When thallium(I) chloride (Fm-3m) is calculated with DFT-PBE, the calculated widest gap near the Fermi level is 2.557 eV and the calculated gap between filled and empty levels is 2.557 eV. In the lab, TlCl (cubic, Pm-3m) shows a band gap of 3.2 eV.

We ran rVV10 on P substituting for S (site 4 of 9) in Hf3Zr2S9Se (Cm) (1 in 18) and found that its calculated widest gap near the Fermi level is 0.484 eV and its calculated gap between filled and empty levels is 0.000 eV.

When NaH2N (Fddd) is calculated with HSEsol, the calculated widest gap near the Fermi level is 3.151 eV and the calculated gap between filled and empty levels is 3.151 eV.

When ordered Ga0.5Al0.5N (P3m1) is calculated with HSEsol, the calculated widest gap near the Fermi level is 3.833 eV and the calculated gap between filled and empty levels is 3.833 eV.

When the Ga_P^0 defect (site 2 of 2) in ordered GaP0.75As0.25 (P-4m2) (32-atom cell) is calculated with optB88-vdW, the calculated widest gap near the Fermi level is 0.567 eV and the calculated gap between filled and empty levels is 0.000 eV. In experiments on GaP0.75As0.25 (alloy, F-43m), the band gap is 2.12 eV (300 K, indirect, single-crystal epitaxial film, optical measurement).

We ran DFT (r2SCAN) on the Al_Pb defect (next to 2 S and 4 Se) in ordered PbS0.5Se0.5 (C2/m) (12.5% Al) and found that its calculated widest gap near the Fermi level is 0.784 eV and its calculated gap between filled and empty levels is 0.000 eV. As measured, undoped PbS0.5Se0.5 (alloy, Fm-3m) has a band gap of 0.33 eV (300 K).

We ran DFT (r2SCAN) on Al substituting for Zn (site 2 of 3) in CdZn3O4 (Pm) (under -1.5% of biaxial strain in the (001) plane (on the ordered crystal's own axes), 1 in 12) and found that its calculated widest gap near the Fermi level is 0.866 eV and its calculated gap between filled and empty levels is 0.000 eV. Measurements on CdZn3O4 (alloy, P63mc) find a band gap of 2.46 eV (film, near-band-edge luminescence).

When the S_Sn^0 defect in ZrSnS4 (Pc) (24-atom cell) is calculated with DFT (LDA), the calculated widest gap near the Fermi level is 0.511 eV and the calculated gap between filled and empty levels is 0.511 eV.

When the N_O defect (next to 3 Si) in ordered Sn0.25Si0.75O2 (C2/m) (12.5% N) is calculated with HSE06@PBE (remark: doubtful), the calculated widest gap near the Fermi level is 2.964 eV.

When the Pb_Ga defect in gallium(III) phosphide (P3m1) (1 in 18) is calculated with PBE0 (remark: doubtful), the calculated widest gap near the Fermi level is 0.961 eV and the net spin moment of the cell is 1 μB. Experiment gives undoped GaP (phase not stated) a band gap of 2.3 eV (indirect, approximate).

When the Sb_Ti defect in titanium orthosilicate (F-43m) (1 in 4) is calculated with DFT-PBE, the calculated widest gap near the Fermi level is 2.011 eV and the calculated gap between filled and empty levels is 0.651 eV.

When the Te_Se^0 defect in a sheet of BiSbSeTe2 (35-atom cell) is calculated with hybrid DFT (HSE06), the calculated widest gap near the Fermi level is 1.197 eV and the calculated gap between filled and empty levels is 1.197 eV.